Computed values

[HSE06@PBE] trirutile MgTa₂O₆, uniaxial strain ε = -1.6% along [001]: calculated minimum direct band gap = 4.840 eV [experimental value: unstrained MgTa2O6 (P42/mnm): band gap = 4.28 eV (absorption edge in optical transmission)]